GGA-PBEsol gives Al at the Si position (site 3 of 4) in Si4GeSn3 (space group R3m) (x_Al = 6.25%) an a-axis lattice constant of 4.157 Å, a c lattice constant of 41.14 Å, a mean dopant-site bond length (CN = 4) of 2.610 Å and an atomic volume change ΔΩ/Ω0 of 0.487 %.

GGA-PBE predicts that In (space group Im-3m) has an a-axis lattice constant of 3.810 Å, a crystallographic density Dx of 6.897 g/cm3, an average nearest-neighbor distance of 3.299 Å and a minimum nearest-neighbour distance of 3.299 Å. Experimentally, In (A6, I4/mmm) has a density of 7.31 g/cm³ (298 K).

PBE+D3(BJ) predicts that TaWS4 (space group P-6m2) has an a-axis lattice constant of 3.228 Å and a c lattice constant of 12.02 Å.

GGA-PBEsol gives Sb at the Si position in SiSn (space group R-3m) (1 out of 14) an a-axis lattice constant of 4.242 Å, a c lattice constant of 21.07 Å, a mean dopant-site bond length (CN = 4) of 2.806 Å and an atomic volume change ΔΩ/Ω0 of 2.438 %.

GGA-PBEsol predicts that vanadium at the Ta position in TaIrO4 (space group Pmn2_1) (1 out of 4) has an a-axis lattice constant of 3.100 Å, a unit cell dimension b of 9.235 Å, a c lattice constant of 4.602 Å, a mean dopant-site bond length (CN = 6) of 2.021 Å and an atomic volume change ΔΩ/Ω0 of -1.864 %.

GGA-PBEsol predicts that H at the C position (site 5 of 5) in C5Si7 (space group P3m1) (x_H = 20%) has an a-axis lattice constant of 3.124 Å, a c lattice constant of 17.73 Å, an average distance from the dopant site to its nearest neighbor of 1.120 Å and an atomic volume change ΔΩ/Ω0 of 6.975 %.

rev-vdW-DF2 gives Zr at the Bi position (site 2 of 2) in GeBi2Sb2Te7 (space group P3m1) (1 out of 6) an a-axis lattice constant of 4.362 Å, a c lattice constant of 23.48 Å, a mean dopant-site bond length (CN = 6) of 2.954 Å and an atomic volume change ΔΩ/Ω0 of -0.248 %.

GGA-PBEsol gives a (10-10) film of TiReSi (thickness t ≈ 8 Å (ordered-cell indices)) an a-axis lattice constant of 3.206 Å, a unit cell dimension b of 6.758 Å, an average nearest-neighbor distance of 2.477 Å and a thickness between the outermost atoms of 6.125 Å.

GGA-PBEsol predicts that HfZrO4 (space group Cmmm) has an a-axis lattice constant of 6.827 Å, a unit cell dimension b of 6.842 Å and a c lattice constant of 3.220 Å.

GGA-PBEsol gives Cd at the Ga position in In2GaP2As (space group Imm2) (1 out of 5) an a-axis lattice constant of 4.115 Å, a unit cell dimension b of 4.136 Å, a c lattice constant of 17.43 Å, a mean dopant-site bond length (CN = 4) of 2.582 Å and an atomic volume change ΔΩ/Ω0 of 1.248 %.

PBE+D3(BJ) predicts that Se at the S position (site 3 of 4) in Ta2CuS4 (space group P3m1) (1 out of 16) has an a-axis lattice constant of 3.335 Å, a c lattice constant of 12.59 Å, a mean dopant-site bond length (CN = 3) of 2.585 Å and an atomic volume change ΔΩ/Ω0 of 0.886 %.

GGA-PBE gives quadruple perovskite SrCu3Sn4O12 an a-axis lattice constant of 7.802 Å.

DFT-LDA gives In2GaP3 (space group Imm2) an a-axis lattice constant of 4.007 Å, a unit cell dimension b of 12.04 Å, a c lattice constant of 5.687 Å, a crystallographic density Dx of 4.750 g/cm3, an average nearest-neighbor distance of 2.398 Å and a minimum nearest-neighbour distance of 2.334 Å.

GGA-PBE predicts that Sn at the In position in InGaAl2P4 (space group P-42m) (1 out of 4) has an a-axis lattice constant of 5.603 Å, a c lattice constant of 5.636 Å, a mean dopant-site bond length (CN = 4) of 2.549 Å and an atomic volume change ΔΩ/Ω0 of -0.024 %.

GGA-PBEsol gives HfTiSi4 (space group F222) an a-axis lattice constant of 4.888 Å, a unit cell dimension b of 8.361 Å, a c lattice constant of 8.709 Å, a crystallographic density Dx of 6.320 g/cm3, an average nearest-neighbor distance of 2.578 Å and a minimum nearest-neighbour distance of 2.562 Å.

GGA-PBEsol predicts that SbPO4 (space group P2_1/m) has an a-axis lattice constant of 4.731 Å, a unit cell dimension b of 7.290 Å, a c lattice constant of 4.732 Å, a crystallographic density Dx of 4.415 g/cm3, an average nearest-neighbor distance of 1.652 Å and a lattice angle β of the conventional cell of 92.78 deg. In the lab, it shows a = 5.103, b = 6.772, c = 4.744 Å (monoclinic layered, 300 K, powder XRD, on the paper's own axes) and a density of 4.45 g/cm³ (X-ray density).

GGA-PBE gives Sn at the Ga position (site 3 of 5) in Ga5AlP6 (space group P3m1) (x_Sn = 20%) an a-axis lattice constant of 3.917 Å, a c lattice constant of 20.03 Å, a mean dopant-site bond length (CN = 4) of 2.672 Å and an atomic volume change ΔΩ/Ω0 of 6.342 %.

PBE+D3(BJ) gives As at the S position (site 2 of 3) in W2S3Se (space group P3m1) (1 out of 12) an a-axis lattice constant of 3.198 Å, a c lattice constant of 12.19 Å, a mean dopant-site bond length (CN = 3) of 2.524 Å and an atomic volume change ΔΩ/Ω0 of 0.093 %.

GGA-PBE predicts that Ge at the Si position (10-fold site) in RuPdSi4 (space group R-3m) (1 out of 16) has an a-axis lattice constant of 4.062 Å, a c lattice constant of 19.96 Å, a mean dopant-site bond length (CN = 10) of 2.732 Å and an atomic volume change ΔΩ/Ω0 of 0.983 %.

PBE+D3(BJ) predicts that an I substitutional in Se (space group P3_121) (1 out of 27) has an a-axis lattice constant of 4.062 Å, a c lattice constant of 5.239 Å, a mean dopant-site bond length (CN = 2) of 2.819 Å and an atomic volume change ΔΩ/Ω0 of 1.797 %.

GGA-PBE predicts that Pt substituting for Fe (8-fold site) in Fe5Rh4Co (space group P4/m) (6.67% Pt) has an a-axis lattice constant of 6.687 Å, a c lattice constant of 2.975 Å, a mean dopant-site bond length (CN = 8) of 2.703 Å and an atomic volume change ΔΩ/Ω0 of 1.092 %.

GGA-PBE predicts that Zn substituting for Al in Ta3AlC2 (space group P63/mmc) (25% Zn) has an a-axis lattice constant of 3.110 Å, a c lattice constant of 19.15 Å, a mean dopant-site bond length (CN = 12) of 2.984 Å and an atomic volume change ΔΩ/Ω0 of 0.111 %.

GGA-PBE predicts that W3MoO12 (space group P4) has an a-axis lattice constant of 5.291 Å and a c lattice constant of 8.122 Å.

GGA-PBEsol predicts that Mg substituting for Zn (12-fold site) in SrZn13 (space group Fm-3c) (1 in 26) has an a-axis lattice constant of 12.10 Å, a mean dopant-site bond length (CN = 12) of 2.673 Å and an atomic volume change ΔΩ/Ω0 of 1.609 %.